Calculated properties

crystal & symmetry & functional & cell volume per atom [Å³ per atom] & lab value \\
\hline
CuC3N4H5S & #14 & r2SCAN+rVV10 & 10.1 & volume 10.54 Å³/atom (296 K, diffraction) \\
MgAl2SiN4 & #31 & r2SCAN+rVV10 & 10.5 & - \\
Zn2(BO3)(OH) & #4 & r2SCAN+rVV10 & 11.1 & - \\
RbCuO2 & #63 & r²SCAN & 19.5 & volume 19.50 Å³/atom (diffraction) \\